rhombohedral As1 B2 Bi1 (R3m) was studied in PET-MAD-S 1.6 (machine-learned potential), where its volume equals 17.1 Å³/atom. monoclinic S2 Se2 Sn7 Te3 (C2/m) was studied in DFT-HSE06, where its calculated Eg equals 0.00 eV. In the lab, NiSi (Pnma) shows a volume of 12.15 Å³/atom (diffraction). orthorhombic nickel monosilicide (Pmmn) was studied in DFT-r2SCAN, where its volume equals 11.3 Å³/atom. orthorhombic S1 Te5 Zn6 (I222) was studied in DFT-r2SCAN, where its E_f equals -0.44 eV atom⁻¹. Within PET-OMAD-S (machine-learned potential), orthorhombic Ag1 Nb2 (Fmmm) is found to have a bulk elastic modulus of 147 GPa. rhombohedral Cu1 Hf2 V3 (R3̄m) was studied in MACE-MPA-0 (machine-learned potential), where its bulk elastic modulus equals 122 GPa. orthorhombic Mg1 O3 V1 (Cmcm) was studied in WC (remark: doubtful), where its electron effective mass equals 2.21 m_e. Within DFT-r2SCAN, YTaIr2Sb2 (Pmn21) is found to have an E_f of -0.89 eV atom⁻¹. triclinic C₆H₁₀ClNPbS₂ (P1̄) was studied in DFT (LDA), where its harmonic average of the effective mass of holes over crystal directions equals 2.804 m_e. Within PBE0, triclinic Bi2 Ge2 Te5 (P1) (P1-type order, 56% pairs of dissimilar atoms) (remark: doubtful: it includes the strain energy of another functional's geometry) is found to have a total-energy difference E − E(ordered Cm) of -2.468 meV/atom. rhombohedral As1 At3 (R3̄) was studied in HSE06+D3(BJ), where its calculated Eg equals 2.00 eV. Within optB88-vdW, Ti2MoGa2 (P4/mbm) is found to have an electronic DOS in a window of about ±0.2 eV centered on the Fermi energy of 0.668 states/eV per atom. tetragonal Mo2 Pt2 Ta3 Ti1 (I4mm) was studied in DFT (LDA), where its volume equals 15.8 Å³/atom. tetragonal B1 Li1 Se2 (I4̄2d) (under uniaxial strain of -0.5% in the [001] direction) was studied in DFT (LDA), where its volume equals 16.9 Å³/atom. Within DFT-HSE06, hexagonal Pd3 V1 (P6₃/mmc) is found to have a total magnetic moment per atom of 0.47 μB/atom. Within DFT-PBEsol, orthorhombic Cr1 Hf2 Mn1 Zr2 (Cmcm) is found to have an E_f of 0.06 eV atom⁻¹.